With PBE+D3(BJ), we obtain for cubic AlLaO3 (Pm-3m, #221) (biaxial ε∥ = +1%, (001) plane) a mean atomic volume of 11.1 Å³/atom. In the lab, unstrained AlLaO3 (Pm-3m) shows a volume of 11.08 Å³/atom (diffraction).

Calculations on pyrochlore Bi2Sn2O7 (Fd-3m) (+3% biaxial strain in the (001) plane) with PET-OMat-S (machine-learned potential) yield a mean atomic volume of 14.6 Å³/atom.

Calculations on tetragonal Zn6WHf (P4/mmm, #123) with PET-OMat-S (machine-learned potential) yield a mean atomic volume of 15.4 Å³/atom.

Calculations on willemite-II Si3N4 (I-43d, #220) with PBE yield a mean atomic volume of 9.8 Å³/atom. In the lab, Si3N4 (P63/m) shows a volume of 10.39 Å³/atom (200 K, diffraction).

With PBEsol, we obtain for monoclinic HfBaH6 (C2/m, #12) a mean atomic volume of 9.3 Å³/atom.

Calculations on rhombohedral MoV3O6 (R3, #146) (biaxial ε∥ = +1.6%, (0001) plane) with PBEsol yield a mean atomic volume of 9.8 Å³/atom.

Calculations on trigonal AuSbAsI (P3m1, #156) (pressure: 2 GPa) with PET-MAD-S 1.6 (machine-learned potential) yield a mean atomic volume of 25.3 Å³/atom.

With MACE-MPA-0 (machine-learned potential), we obtain for orthorhombic Ga2Tl2SeTe3 (Fmm2, #42) (-0.75% axial strain in the [100] direction) a mean atomic volume of 31.5 Å³/atom.

With PBEsol, we obtain for rhombohedral Zn4MgS4Se (R3m, #160) (biaxial ε∥ = +1.5%, (10-10) plane) a mean atomic volume of 20.8 Å³/atom.

With PBE, we obtain for monoclinic AlGaS3 (Cm, #8) a mean atomic volume of 19.5 Å³/atom.

With MACE-MPA-0+D3(BJ) (machine-learned potential), we obtain for monoclinic Ga8P7As (Cm, #8) a mean atomic volume of 20.5 Å³/atom.

Calculations on orthorhombic Ni9Pt2Fe (Cmmm, #65) (biaxial ε∥ = +3%, (001) plane) with PBE yield a mean atomic volume of 12.1 Å³/atom.

With LDA, we obtain for monoclinic ScCuCl2Br2 (Cm, #8) a mean atomic volume of 23.1 Å³/atom.

With PBEsol, we obtain for tetragonal CdKSb (P4/nmm, #129) (biaxial ε∥ = -3%, (001) plane) a mean atomic volume of 30.1 Å³/atom.

With PET-OMat-S+D3(BJ) (machine-learned potential), we obtain for trigonal AuAgI2 (P3m1, #156) a mean atomic volume of 30.4 Å³/atom.

With LDA, we obtain for Sc4InN5 (R-3m) (+1% biaxial strain in the (0001) plane) a mean atomic volume of 11.4 Å³/atom.